When wurtzite cadmium sulfide (P6₃mc, no. 186) is calculated with PET-OMat (a learned potential that was trained on PBE), at its own relaxed structure and not DFT's, the ΔHf is -0.64 eV atom⁻¹. In the lab, CdS (P63mc) shows a formation enthalpy of -161.9 kJ/mol (single crystal, 298 K). We ran optB88-vdW on spherocobaltite (cobalt carbonate) and found that its bulk modulus K is 127 GPa. When it is measured, the bulk modulus is 125 GPa (calcite structure, powder, 300 K, high-pressure energy-dispersive XRD). When zinc-blende indium arsenide is calculated with r2SCAN+rVV10, Reuss's bound at 300 K, the bulk modulus K is 59 GPa. In experiments on InAs (F-43m), the bulk modulus is 58 GPa (300 K). We ran DFT (PBE) on PrFe4P12 (Im-3) and found that its orientation-averaged shear modulus G is 118 GPa, its tensile modulus (isotropic) is 282 GPa, its isotropic transverse contraction ratio is 0.200, its stiffness matrix element C11 is 322 GPa, its stiffness matrix element C12 is 74.1 GPa and its stiffness matrix element C13 is 74.1 GPa. When β-silver iodide is calculated with HSE06+D3, the volume is 33.8 Å3/atom. Experiment gives it a volume of 34.03 Å³/atom (diffraction). We ran AM05 on molybdenum diiodide (Cmce, no. 64) (remark: it relaxed far from the starting structure) and found that its calculated smallest direct gap is 1.76 eV. When chromium(III) fluoride (R3̄c, no. 167) is calculated with BLYP, the volume is 13.2 Å3/atom. When cesium tin(IV) iodide double perovskite is calculated with LAK, the ΔHf is -1.01 eV atom⁻¹. When russellite bismuth tungstate is calculated with HSE06 hybrid DFT, the calculated band gap is 3.55 eV. We ran r2SCAN meta-GGA on cubic Laves phase GdFe₂ and found that its unit cell dimension a is 7.383 Å. Experiment gives GdFe2 (Fd-3m) a = 7.396 Å (MgCu2 type, X-ray diffraction). We ran vdW-DF2 on NaOsO₃ (Pnma, no. 62) and found that its stiffness matrix element C33 is 236 GPa, its stiffness matrix element C44 is 62.8 GPa and its stiffness matrix element C66 is 67.6 GPa. When HfB₂O₅ (P2₁/c, no. 14) is calculated with r2SCAN, corrected for spin-orbit coupling, the calculated band gap is 5.00 eV. We ran r2SCANh on Cs₂HgSe₂ (Pbam, no. 55) (at the r2SCAN+rVV10 geometry) and found that its calculated smallest direct gap is 2.91 eV. Measurements on Cs2HgSe2 (Pbam) find an optical gap of 3.0 eV (at an unstated temperature, by diffuse reflectance, on a powder). We ran HSE06+D3 on CoSb3 (Im-3) and found that its ΔHf is -0.18 eV atom⁻¹. Experimentally, it has a formation enthalpy of -67 kJ/mol (skutterudite). When olivine lithium magnesium phosphate is calculated with r2SCAN+rVV10, the calculated smallest direct gap is 6.47 eV. We ran revPBE on AuBe5-type ZrNi5 (F-43m) and found that its volume is 12.8 Å3/atom. We ran RPA on CoGa3 (P42/mnm) (on the r2SCAN structure) (remark: from ferromagnetic hcp Co) and found that its ΔHf is -0.25 eV atom⁻¹. As measured, it has a formation enthalpy of -118 kJ/mol (give or take 0.023, by high-temperature direct synthesis calorimetry). We ran r2SCAN+D4 on corundum-type Mg₄Ta₂O₉ and found that its ω_max(Γ) with LO-TO splitting is 822 cm-1. When Heusler Ni₂MnSn (Fm3̄m, no. 225) is calculated with HSEsol, the unit cell dimension a is 5.989 Å. Measurements on it find a = 6.052 Å (L2_1). When CePt (Cmcm, no. 63) is calculated with r2SCAN+D4, the unit cell dimension a is 3.880 Å, the unit-cell edge length b is 11.144 Å and the cell length c is 4.412 Å. When it is measured, a = 3.884, b = 10.845, c = 4.516 Å (diffraction, on the paper's own axes). We ran r2SCAN0 on FeSO4 (Pnma) (remark: in its own antiferromagnetic order) and found that its magnetic moment per atom is 0.00 μB per atom. We ran BEEF-vdW on perovskite potassium magnesium fluoride (Pm3̄m, no. 221) and found that its calculated smallest direct gap is 7.47 eV. We ran vdW-DF3-opt2 on Ca₃Fe₂Si₃O₁₂ garnet and found that its volume is 11.0 Å3/atom. In experiments on Ca3Fe2Si3O12 (Ia-3d), the volume is 10.96 Å³/atom (diffraction). We ran BLYP on KEuGeS₄ (P2₁, no. 4) and found that its ΔHf is -1.16 eV atom⁻¹.